DFT results

We ran MACE-MPA-0 (machine-learned potential) on orthorhombic Hf<sub>2</sub>ZrTiO<sub>8</sub> (#25) and found that its volume is 11.2 Å³ per atom.
We ran GGA-PBE on PbSrZr2O6 (Amm2) and found that its volume is 14.7 Å³ per atom.
We ran r²SCAN on trigonal Mg<sub>3</sub>Si<sub>2</sub>GeN<sub>6</sub> (#157) and found that its volume is 11.2 Å³ per atom.
When monoclinic Au<sub>3</sub>In<sub>2</sub>Sn (#12) is calculated with PET-OMat-S (machine-learned potential), the volume is 22.7 Å³ per atom.
When rhombohedral Mn<sub>2</sub>CoNiSb<sub>2</sub> (#160) (at 6 GPa) is calculated with MACE-MPA-0 (machine-learned potential), the volume is 16.2 Å³ per atom.
We ran PET-MAD-S 1.6 (machine-learned potential) on cubic barium stannate (#221) and found that its volume is 14.1 Å³ per atom. When it is measured, the volume is 13.87 Å³/atom (diffraction).
When monoclinic CsYCd<sub>8</sub> (#12) is calculated with GGA-PBE, the volume is 33.0 Å³ per atom.
When Ti<sub>2</sub>PbC MAX phase is calculated with GGA-PBEsol, the volume is 15.2 Å³ per atom.
When orthorhombic Na<sub>4</sub>Au<sub>2</sub>CS (#38) is calculated with GGA-PBEsol, the volume is 19.3 Å³ per atom.
We ran WC on orthorhombic MgZn<sub>3</sub>O<sub>4</sub> (#38) and found that its volume is 12.4 Å³ per atom.
We ran CHGNet 0.3.0 (machine-learned potential) on rhombohedral YZrS<sub>2</sub> (#166) (at 6 GPa) and found that its volume is 18.4 Å³ per atom.
We ran GGA-PBE on MnFeAlSb (P21) (+1.5% uniaxial strain along [001]) and found that its volume is 14.9 Å³ per atom.
When trigonal InGaSb<sub>2</sub> (#156) is calculated with CHGNet 0.3.0 (machine-learned potential), the volume is 33.2 Å³ per atom.
We ran r²SCAN on orthorhombic Pb<sub>2</sub>BiNbO<sub>6</sub> (#38) and found that its volume is 17.0 Å³ per atom.
We ran GGA-PBEsol on tetragonal EuSrTi<sub>2</sub>O<sub>6</sub> (#121) and found that its volume is 11.7 Å³ per atom.
We ran EAM (force field) on Fe2Co3Ni3 (P4mm) and found that its volume is 11.2 Å³ per atom.
When VO (I4/mmm) (at 2 GPa) is calculated with MACE-MPA-0 (machine-learned potential), the volume is 10.9 Å³ per atom. In experiments on VO (Fm-3m) at ambient pressure, the volume is 8.74 Å³/atom (diffraction).
When tetragonal CaBaZr<sub>2</sub>O<sub>6</sub> (#123) is calculated with GGA-PBE, the volume is 14.7 Å³ per atom.
We ran PET-OMat-S (machine-learned potential) on monoclinic Co<sub>2</sub>Ni (#8) (+3% uniaxial strain along [001]) and found that its volume is 10.9 Å³ per atom.
When monoclinic In<sub>2</sub>GeSnO<sub>7</sub> (#8) is calculated with GGA-PBE, the volume is 14.4 Å³ per atom.
When cubic sodium hexafluoroindate (Na<sub>3</sub>InF<sub>6</sub>) (#225) (at 5 GPa) is calculated with LDA, the volume is 13.3 Å³ per atom.
We ran GGA-PBEsol on Pd2AgSn2 (P3m1) and found that its volume is 19.1 Å³ per atom.
When rhombohedral CuTlC<sub>2</sub>O<sub>6</sub> (#148) is calculated with GGA-PBE, the volume is 11.7 Å³ per atom.
When cubic Pt<sub>2</sub>Y (#227) is calculated with r²SCAN, the volume is 18.7 Å³ per atom. Experimentally, Pt2Y (Fd-3m) has a volume of 18.22 Å³/atom (diffraction).
We ran GGA-PBE on trigonal Hf<sub>2</sub>Nb (#164) (at 1 GPa) and found that its volume is 21.1 Å³ per atom.
We ran GGA-PBE on Ca2Ni6P5 (I4/mmm) and found that its volume is 13.7 Å³ per atom.
When B2 RuAl (Pm-3m) (-1% biaxial strain in the (111) plane) is calculated with rev-vdW-DF2, the volume is 13.3 Å³ per atom. Measurements on unstrained RuAl (Pm-3m) find a volume of 13.39 Å³/atom (diffraction).
When rhombohedral Y<sub>2</sub>ScAlN<sub>4</sub> (#166) is calculated with r²SCAN, the volume is 12.2 Å³ per atom.
We ran PBE+U on rhombohedral SrMn<sub>2</sub>Sb<sub>2</sub>O<sub>8</sub> (#148) and found that its volume is 14.6 Å³ per atom.
We ran GGA-PBE on beta-molybdenum disilicide (#180) and found that its volume is 13.6 Å³ per atom. In experiments on MoSi2 (I4/mmm), the volume is 13.42 Å³/atom (diffraction).
When rhombohedral Ru<sub>2</sub>Co<sub>2</sub>NiSi<sub>10</sub> (#160) (+2% biaxial strain in the (0001) plane) is calculated with CHGNet 0.3.0 (machine-learned potential), the volume is 14.1 Å³ per atom.
When monoclinic Sb<sub>2</sub>SSeI<sub>2</sub> (#11) (-1.6% uniaxial strain along [001]) is calculated with PBE+D3(BJ), the volume is 29.5 Å³ per atom.